First-principles data

At the DFT-r2SCAN level, orthorhombic Sr2ZnAl3 in Pmm2, No. 25 shows a volume of 26.3 Å³/atom.
In experiments on K4MnAs2S8 (P2/c), the volume is 26.67 Å³/atom (293 K, diffraction). At the r2SCAN+rVV10 level, monoclinic K4MnAs2S8 in P2/c, No. 13 shows a volume of 26.2 Å³/atom.
At the DFT-r2SCAN level, tetragonal Cu15AuZn4 in P4/mmm, No. 123 shows a volume of 12.2 Å³/atom.
According to DFT-r2SCAN, orthorhombic Mn2Pd5Ge in Pbam, No. 55 has a volume of 14.8 Å³/atom.